Computed values

In the lab, InN (P63mc) shows a band gap of 0.69 eV (wurtzite, 0 K). According to BLYP, indium nitride has a calculated band gap E_g of 0.0 eV.
As measured, LiNbO3 (R3c) has a formation enthalpy of -1342 kJ/mol (rhombohedral, powder, 298 K, oxide melt solution calorimetry with thermochemical cycle). At the PBEsol level, ferroelectric LiNbO3 in R3c shows an E_f of -2.7 eV per atom.